At the r²SCANh level, rock salt lanthanum monoselenide shows a volume of 28.3 Å³/atom. Measurements on it find a volume of 27.65 Å³/atom (diffraction).
At the BLYP level, tetragonal lead titanate (remark: it relaxed far from the starting structure) shows a volume of 15.0 Å³/atom. Measurements on it find a volume of 12.68 Å³/atom (298 K, diffraction).
At the SCAN level, CaB3O3(OH)5·4H2O (space group P21/c) (remark: it relaxed far from the starting structure) shows a volume of 8.1 Å³/atom.
According to r²SCAN+D3, Na₃VB₆O₁₃ (space group P2₁2₁2₁) has a volume of 10.3 Å³/atom. Measurements on Na3VB6O13 (P212121) find a volume of 10.77 Å³/atom (273 K, diffraction).
According to r2SCAN meta-GGA, powellite (calcium molybdate) has a volume of 12.9 Å³/atom. In experiments on it, the volume is 12.99 Å³/atom (298 K, diffraction).
According to HSEsol, Na2Ti6O13 (space group C2/m) has a volume of 11.9 Å³/atom. When it is measured, the volume is 12.20 Å³/atom (diffraction).
According to B3LYP, zirconium tin carbide MAX phase has a volume of 18.5 Å³/atom.
According to r²SCAN+D3, NiPS3 (space group C2/m) has a volume of 18.4 Å³/atom.
According to r2SCAN meta-GGA, gamma-copper(I) iodide (space group F4̄3m) has a volume of 27.7 Å³/atom. Experimentally, it has a volume of 27.74 Å³/atom (diffraction).
At the r²SCAN+D3 level, Ca2N (space group R-3m) shows a volume of 23.4 Å³/atom. In experiments on it, the volume is 24.02 Å³/atom (298 K, diffraction).
According to rev-vdW-DF2, C14 ScFe₂ (space group P6₃/mmc) has a volume of 13.6 Å³/atom. Experimentally, ScFe2 (Fd-3m) has a volume of 14.53 Å³/atom (diffraction).
At the r²SCAN+D4 level, β-ferrous sulfate shows a volume of 11.7 Å³/atom. Experiment gives FeSO4 (Pnma) a volume of 11.81 Å³/atom (293 K, diffraction).
According to SCAN, KYbSiS₄ (space group P2₁) has a volume of 24.2 Å³/atom. When it is measured, the volume is 24.10 Å³/atom (298 K, diffraction).
According to OFR2, chalcopyrite copper gallium telluride has a volume of 26.6 Å³/atom.
According to r2SCAN meta-GGA, Ba₂HgS₅ (space group Pnma) has a volume of 28.4 Å³/atom. In the lab, it shows a volume of 27.67 Å³/atom (293 K, diffraction).
According to LAK, Ti₂InC (space group P6₃/mmc) has a volume of 15.5 Å³/atom.